DFT results

Ir3Ge7 (iridium germanide) (Im-3m, no. 229) by PBEsol => modulus of elasticity in shear 96 GPa, Young's modulus of elasticity 241 GPa
Ba2SrB18 (barium strontium boride) (P4/mmm, no. 123) by r2SCAN => modulus of elasticity in shear 132 GPa, Young's modulus of elasticity 307 GPa
warwickite MgScO(BO3) by r2SCAN => modulus of elasticity in shear 72 GPa, Young's modulus of elasticity 185 GPa
intermetallic LaPd6Sn4 (P-6m2, no. 187) by r2SCAN => modulus of elasticity in shear 24 GPa, Young's modulus of elasticity 67 GPa
NiAs-type AlP (P63/mmc) by r2SCAN => modulus of elasticity in shear 56 GPa, Young's modulus of elasticity 145 GPa
MnCoSi2 (P21) by r2SCAN => modulus of elasticity in shear 114 GPa, Young's modulus of elasticity 288 GPa
breyite (CaSiO3) by r2SCAN+rVV10 => modulus of elasticity in shear 46 GPa, Young's modulus of elasticity 117 GPa
TiMn2 (P63/mmc) by r2SCAN => modulus of elasticity in shear 93 GPa, Young's modulus of elasticity 206 GPa; vs measured: Young's modulus = 217 GPa (micro-indentation at room temperature)